First-principles data

* MgCd₄O₅ (#156): r2SCAN+rVV10 volume 15.2 Å³/atom
* NaAlSe₂ (#140): r²SCAN volume 23.1 Å³/atom; vs expt.: NaAlSe2 (C2/c): volume = 24.88 Å³/atom (diffraction)
* LiPd₂Sb₂ (#187): r²SCAN volume 18.3 Å³/atom
* Zr6Cu16Al7 (Fm-3m): r²SCAN volume 14.4 Å³/atom
* Ca₂LaTaO₆ (#7): r2SCAN+rVV10 volume 13.5 Å³/atom
* Pb₃₁MnSe₃₂ (#221): r2SCAN+rVV10 volume 28.7 Å³/atom
* HoTcAl (#74): r²SCAN volume 18.5 Å³/atom
* Zr3Zn2O (P4132): revTPSS volume 15.9 Å³/atom
* AgHg₂AlS₄ (#31): HSE volume 23.6 Å³/atom
* MnPd₃Cu₄ (#25): r²SCAN volume 13.2 Å³/atom
* Sc2CoCuSn2 (P3m1): LDA volume 17.3 Å³/atom
* Cd₂Ge₂SbP₃ (#5): r2SCAN+rVV10 volume 24.2 Å³/atom
* Nb48BeSi15 (P1): r²SCAN volume 16.9 Å³/atom
* B₃₁AsN₃₂ (#44): HSE06+D3 volume 9.0 Å³/atom
* Hg₂SnSiP₄ (#82): r²SCAN volume 23.2 Å³/atom
* Bi₂OSe₂ (#129): rev-vdW-DF2 volume 24.3 Å³/atom